First-principles data

B19 TiPd | optB88-vdW | volume per atom 15.6 Å³/atom [measured: TiPd (Pm-3m): volume = 16.08 Å³/atom (diffraction)]